First-principles data

formula & space group & system & method & remark & result & expt. \\
\hline
Ir$_4$Rh & I4/m & (110) face, 8.5 Å film & HSE06 & - & near-Fermi-level density of states (DOS, window half-width ≈ 0.2 eV) 0.971 states/eV per atom & - \\
La2PdIn2 & C2/m & (110) surface, 11.2 Å film & HSE06 & - & near-Fermi-level density of states (DOS, window half-width ≈ 0.2 eV) 0.601 states/eV per atom & - \\
BaLa$_2$Co & R3m & cobalt-site gold (AuCo), 1 in 7 & HSE06 & - & substitutional energy -1.81 eV & - \\
Ti2C & I41/amd & Sn substituting for Ti, 1 in 16 & SevenNet-0 (machine-learned potential) & - & substitutional energy 1.53 eV & - \\
ordered Zr$_{0.5}$Ti$_{0.5}$TaSi$_4$ & Pmm2 & titanium-site lead (PbTi), 1 in 4 & r2SCAN & - & substitutional energy 6.24 eV & - \\
Ag$_2$CdSnS$_3$Se & Cm & - & r2SCAN & - & photon energy at which the absorption coefficient reaches 10 μm⁻¹ 2.011 eV; reflectance at 589 nm 23.18 %; index of refraction at 589 nm 2.749; extinction coefficient at 589 nm 0.509; index of refraction at 193 nm 2.352; extinction coefficient at 193 nm 1.570 & - \\
ordered SrSe$_{0.8}$Te$_{0.2}$ & I4/m & selenium-site antimony (SbSe), 1 in 16 & r2SCAN & - & calculated widest DOS gap near the Fermi level E$_F$ 1.410 eV; calculated HOMO-LUMO gap 0.429 eV & - \\
PbAt$_2$ & P6$_3$mc & 2D form, 4 layers & SCAN & - & electron band mass 0.18 m₀ & - \\
A15 V$_3$Ge & Pm$\bar{3}$n & germanium-site chromium ($\mathrm{Cr_{Ge}}$), 25% Cr & HSE06 & - & near-Fermi-level density of states (DOS, window half-width ≈ 0.4 eV) 0.764 states/eV per atom & - \\
γ′-Ni3Al & Pm-3m & neutral C interstitial, 32-atom cell & r2SCAN & - & maximum displacement of a host atom from its unrelaxed position 0.075 Å & - \\
RbClF & I4/mmm & (001) surface, 9.2 Å film & PBEsol & - & γ$_{surf}$ 0.17 J m⁻² & - \\
α-NiMoO4 & C2/m & Ta substituting for Ni (site 1 of 2), 1 in 4 & vdW-DF-cx & doubtful: the moment doesn't fit the electron count, so bands are partly filled on this k-mesh & total spin magnetic moment of the cell 4.489 μ_B; maximum spin magnetic moment on a single atom 1.398 μ_B & - \\
Hf$_8$C$_2$N$_3$ & C2/m & - & r2SCAN & - & shortest nearest-neighbor distance 2.200 Å & - \\
CsSiP$_2$O$_7$F & P2$_1$ & silicon-site indium (InSi), 1 in 4 & HLE16 & - & total spin magnetic moment of the cell 1.001 μ_B; maximum spin magnetic moment on a single atom 0.178 μ_B & - \\
niobium disulfide (NbS$_2$) & - & sulfur-site selenium (SeS) in a sheet, 1 in 24 & r2SCAN & - & a 3.414 Å; out-of-plane distance between the outermost atoms 3.402 Å; ⟨d⟩ from the doped site to its 3 NNs 2.573 Å; ΔA$_{atom}$/A$_{atom}$ 1.147 % & - \\
Au2GaSn2 & Cmc21 & (010) surface, 6.5 Å film & MGGAC & - & near-Fermi-level density of states (DOS, window half-width ≈ 0.2 eV) 0.219 states/eV per atom & - \\
Ti4SbN2S & P-6m2 & (11-20) surface, 6.4 Å film & BLYP & - & work function 3.25 eV & - \\
intermetallic Zr2Pt2AlBi & No. 122 & (110) facet, 4.5 Å film & PET-OMat-S+D3(BJ) (machine-learned potential) & - & γ$_{surf}$ 1.82 J m⁻² & - \\
Co$_2$Pt$_3$Ni$_4$ & C2/m & (001) face, 11.1 Å film & HISS & - & work function 4.51 eV & - \\
Y$_2$CdGe$_2$ & P4/mbm & germanium-site tin (SnGe), 1 in 12 & r2SCAN+SOC & - & near-Fermi-level density of states (DOS, window half-width ≈ 0.4 eV) 0.278 states/eV per atom & - \\
YInV$_2$O$_8$ & I$\bar{4}$m2 & (100) face, 10.5 Å film & HSE06 & - & γ$_{surf}$ 0.49 J m⁻² & - \\
SrRh$_2$O$_6$ & P$\bar{3}$1m & (11$\bar{2}$0) face, 7.8 Å film & PBEsol & - & maximum spin magnetic moment on a single atom 0.184 μ_B & - \\
Au$_7$Al$_5$ & C2/m & aluminum-site thallium (TlAl) (12-fold site), 1 in 15 & PBEsol & - & substitutional energy 1.58 eV & - \\
SrAg$_4$In$_8$ & C2/m & neutral indium vacancy defect (VIn) (14-fold site), 26-atom cell & r2SCAN+SOC & - & near-Fermi-level density of states (DOS, window half-width ≈ 0.4 eV) 0.330 states/eV per atom & - \\
CsMgZn$_3$As$_3$ & Pmm2 & - & PBEsol & doubtful: the gap is so narrow that the bands may be inverted & hole effective mass (harmonic mean over directions) 0.244 m₀ & - \\
CrFe$_2$Al & P4/mmm & - & r2SCAN-L & - & magnetic moment 0.27 Bohr magnetons per atom & CrFe2Al (Fm-3m): saturation moment per atom 0.3952 μB (2 K, SQUID) \\
ordered Hg$_{0.5}$Zn$_{0.5}$S$_{0.5}$Se$_{0.5}$ & P222$_1$ & (110) face, 12.2 Å film & PBEsol & - & CBM depth below vacuum 4.57 eV & - \\
ordered Sc$_3$Ga$_{0.25}$Al$_{0.75}$ & P4/mmm & neutral scandium vacancy defect (VSc) (site 4 of 5), 32-atom cell & HISS & - & near-Fermi-level density of states (DOS, window half-width ≈ 0.4 eV) 0.964 states/eV per atom & - \\
ScAgTe$_2$ & P$\bar{4}$2$_1$m & (001) face, 4.6 Å film & r2SCAN+D3(BJ) & - & calculated band gap E$_g$ 1.88 eV & - \\
K2NaSbCl6 & No. 146 & neutral Sb_Cl (site 1 of 2), 30-atom cell & HSE06 & - & average nearest-neighbor outward relaxation at the defect site 0.458 Å; maximum displacement of a host atom from its unrelaxed position 1.659 Å & - \\
Ti$_4$W$_4$C$_5$ & R3m & titanium-site hafnium (HfTi) (3-fold site), 1 in 8 & SCAN+rVV10 & doubtful: it includes the strain energy of another functional's geometry & substitutional energy 0.21 eV & - \\
Al2BP2As & P3m1 & (11-20) surface, 5.5 Å film & PBEsol & - & work function 5.07 eV & - \\